Calculated properties

crystal	symmetry	case	functional	remark	result	observed
Zn<sub>2</sub>OCl<sub>2</sub>	Fddd	+1.5% uniaxial strain parallel to [001]	HSE06	-	longest Cl–X distance (X = first-shell neighbor) 2.447 angstrom; average transverse strain -0.870 %	-
tellurium	R-3	-	PET-OMAD-S (machine-learned potential)	-	volume 33 Å3/atom	Te (P3121): volume 34.00 Å³/atom (diffraction)
magnesium antimonate	P-31m	-	SevenNet-l3i5 (machine-learned potential)	-	bulk elastic modulus 112 GPa	-
Ca<sub>3</sub>Cd<sub>4</sub>In<sub>2</sub>	C2/m	-	PBEsol	-	computed E<sub>g</sub> 0.0 eV	-
zirconium disulphide	P6<sub>3</sub>mc	(0001) in-plane biaxial strain of +1%	MACE-MPA-0+D3(BJ) (machine-learned potential)	-	E(ε) − E(0) 2.325 meV/atom; average in-plane stress (σ<sub>xx</sub> + σ<sub>yy</sub>)/2 (tensile > 0) 1.619 GPa	-
RhCo2Ni9	P4/mmm	-	MACE-MPA-0 (machine-learned potential)	-	single-crystal elastic constant C44 136.0 GPa; Poisson's ratio ν<sub>H</sub> in the Hill approximation 0.297; polycrystalline P-wave velocity 6.232 km/s; polycrystalline shear wave velocity 3.348 km/s; Debye temperature from elastic constants 496.2 K	-
AgSn5Sb4	I4/mmm	-	PET-OMat-S (machine-learned potential)	-	softest optical mode frequency at q = 0 (negative if unstable) 13.25 cm-1	-
ruthenia	C2/m	(001) in-plane biaxial strain of +0.5%	r2SCAN	-	cell length a 14.02 angstrom; lattice constant b 3.114 angstrom; unit-cell edge length c 4.610 angstrom; theoretical density 6.597 g/cm³; average nearest-neighbor distance ⟨d<sub>NN</sub>⟩ 1.938 angstrom; shortest O–X distance (X in the first shell) 1.912 angstrom	unstrained RuO2 (rutile, P42/mnm): density 6.97 g/cm³
beta-mercury(II) sulfide	-	under uniaxial strain of -3.6% in the [111] direction, other dimensions fixed	HSE06	-	computed E<sub>g</sub> 0.4 eV	HgS (F-43m): optical gap 0.54 eV (film, absorption edge from transmission and reflection)
Ni<sub>2</sub>Co<sub>7</sub>	Immm	(100) in-plane biaxial strain of -1%	MEAM (force field)	-	volume 11 Å3/atom	-
ZnS	P3m1	at 4 GPa	r2SCAN	-	computed min. direct gap 2.922 eV	ZnS (sphalerite, F-43m) at ambient pressure: band gap 3.6 eV (at Γ)
Ir3Au5	P4/mmm	-	r²SCAN-L	-	mean density of states in a window of roughly ±0.2 eV centred on E<sub>F</sub> 1.294 states/eV per atom	-
Pd2Au3In2	C2/m	-	PBEsol	-	Debye temperature from elastic constants 198.5 K	-
ordered Cd<sub>0.5</sub>Hg<sub>0.5</sub>Se	I-42d	-	HSE06	-	computed min. direct gap 0.650 eV	-
C<sub>6</sub>H<sub>6</sub>N<sub>2</sub>OS<sub>2</sub>	P2<sub>1</sub>	-	rVV10	-	softest optical mode frequency at q = 0 (negative if unstable) 52.33 cm-1	-
YInRu<sub>2</sub>O<sub>7</sub>	Imma	-	BLYP	not the ground state	mean density of states in a window of roughly ±0.4 eV centred on E<sub>F</sub> 0.601 states/eV per atom; spin polarization near the Fermi level -41.91 %; highest spin moment of any atom 1.258 μB	-